Simulation summary

| compound | symmetry | system | experiment | functional | remark | result |
|---|---|---|---|---|---|---|
| MgLaNi2As2 | C2/m | Pb substituting for Mg, 1 in 4 | - | LDA | doubtful: it includes the strain energy of another functional's geometry | ΔE_sub 2.48 eV |
| WTi2IrO8 | No. 35 | V_Ti^0 (site 2 of 2), cell size N_atoms = 24 | - | optB88-vdW | - | electronic density of states near the Fermi level (within about 0.4 eV) 0.380 states/eV per atom |
| Pd5HgP | P4/mmm | neutral Hg vacancy, 28-atom cell, from the pure elements | - | r2SCAN+SOC | - | E_f 2.31 eV |
| Ba2YS3 | - | (10-10) slab, ≈14-Å-thick layer, indices in the ordered crystal's lattice basis | - | r²SCAN | - | electron work function 2.34 eV |
| Pt4Pd4Bi | No. 139 | - | - | HSE06 | doubtful: it includes the strain energy of another functional's geometry | ΔEf -0.20 eV atom⁻¹ |
| MoNi2Si3 | No. 160 | Sb_Si (site 2 of 3), substituted fraction x = 1/12 | - | r²SCAN | - | a 3.787 Å; cell length c 20.42 Å; average distance from the impurity site to the 4 nearest atoms 2.443 Å; change in average atomic volume 3.500 % |
| InSn2Se4 | I-42d | - | - | r²SCAN | - | a 9.949 Å; cell length c 8.129 Å; density ρ 5.516 g/cm³; average nearest-neighbor distance 2.688 Å; minimum interatomic distance 2.640 Å |
| YLuO3 | No. 148 | - | - | r²SCAN | - | volume per atom 14.1 Å^3/atom |
| L12 MnPt3 | No. 221 | - | saturation moment per atom = 1.01 μB | PBEsol | - | net magnetic moment μ 1.04 μB per atom |
| Pd | Fm-3m | Sb substituting for Pd, 1 in 27 | - | PBEsol | - | electronic density of states near the Fermi level (within about 0.4 eV) 1.484 states/eV per atom |
| CoPt2Ni9 | No. 164 | - | - | HSE06 | - | net magnetic moment μ 0.97 μB per atom |
| ScZnIn | P63mc | - | - | BEEF-vdW | doubtful: it includes the strain energy of another functional's geometry | ΔEf -0.33 eV atom⁻¹ |
| LaY2Sc2 | - | (101) slab, ≈12-Å-thick layer, indices in the ordered crystal's lattice basis | - | r²SCAN | - | electronic density of states near the Fermi level (within about 0.2 eV) 1.468 states/eV per atom |
| In4AlN3P2 | No. 160 | (11-20) slab, 3.7 Å thin film | - | r2SCAN+rVV10 | - | CBM depth below vacuum 3.63 eV |
| Zn3CuO4 | No. 221 | - | - | HSE06 | - | calculated bandgap energy 0.00 eV |
| ordered Hf0.75Ti0.25Bi | No. 59 | - | - | rVV10 | - | minimum optical phonon frequency ω_min at the Γ point (imaginary modes negative) 31.78 cm^-1 |
| chalcopyrite AgGaS2 | - | Nb_Ga, substituted fraction x = 1/8 | - | r2SCAN0 | - | calculated HOMO-LUMO gap 2.098 eV; total magnetic moment per cell 2 Bohr magnetons; maximum site-projected spin moment 1.290 Bohr magnetons |
| W3Ge | No. 223 | V_W^0, cell size N_atoms = 32 | - | r²SCAN | - | electronic density of states near the Fermi level (within about 0.4 eV) 0.438 states/eV per atom |
| ordered In0.5Ga0.5P0.25As0.75 | No. 5 | Si_P, substituted fraction x = 1/4 | - | GAM | - | calculated HOMO-LUMO gap 0.000 eV |
| Au2Cu2Sn3Bi | No. 156 | (11-20) slab, 8.6 Å thin film | - | LDA | doubtful | electronic density of states near the Fermi level (within about 0.2 eV) 0.419 states/eV per atom |
| La2FeRhGe4 | Pm | - | - | PET-OMat-S (machine-learned potential) | - | volume per atom 20.2 Å^3/atom |
| Fe4Ge | No. 87 | - | - | PBEsol | without LO-TO splitting | top zone-centre optical mode 312 cm^-1 |
| CoPdGe2Si2 | No. 160 | (11-20) slab, 7.9 Å thin film | - | r2SCAN+rVV10 | - | specific surface energy 1.37 J/m² |
| Zn3SeTe2 | No. 9 | - | - | r2SCAN+D4 | - | ΔEf -0.63 eV atom⁻¹ |
| ZnAl2SiAs4 | No. 121 | - | - | rVV10 | - | elastic constant C33 100.7 GPa; elastic constant C44 52.11 GPa; VRH Poisson's ratio 0.244; polycrystalline P-wave velocity 5.438 km s⁻¹; transverse elastic wave velocity in the polycrystal 3.163 km s⁻¹; elastic-constant Debye temperature TD 366.5 K |
| Na2GeS3 | No. 14 | - | - | r2SCAN+D3(BJ) | - | ΔEf -1.08 eV atom⁻¹ |
| TaNb2Mo3 | No. 38 | (010) slab, 4.8 Å thin film | - | r²SCAN | - | average nearest-neighbor distance 2.560 Å; geometric slab thickness excluding atomic radii 3.142 Å; minimum interatomic distance 2.496 Å |
| ScCuIn | No. 194 | (11-20) slab, 4.5 Å thin film | - | HSE06 | - | electron work function 4.07 eV |
| La2CoAl8 | No. 123 | - | - | r²SCAN | - | electronic density of states near the Fermi level (within about 0.4 eV) 0.328 states/eV per atom |
| SrCaScCuO6 | F-43m | - | - | PBEsol | doubtful: the cell and its end members may not have kept one structure | formation energy referenced to the Fm-3m phases of Sr2ScCuO6 and Ca2ScCuO6 3.071 meV atom⁻¹ |
| Mo3Cr4 | I4/mmm | (110) surface, 8.4 Å film | - | HISS | - | electron work function 4.82 eV |
| Ag4SiCO6 | No. 6 | - | - | r2SCAN+rVV10 | doubtful: it includes the strain energy of another functional's geometry | ΔEf -1.20 eV atom⁻¹ |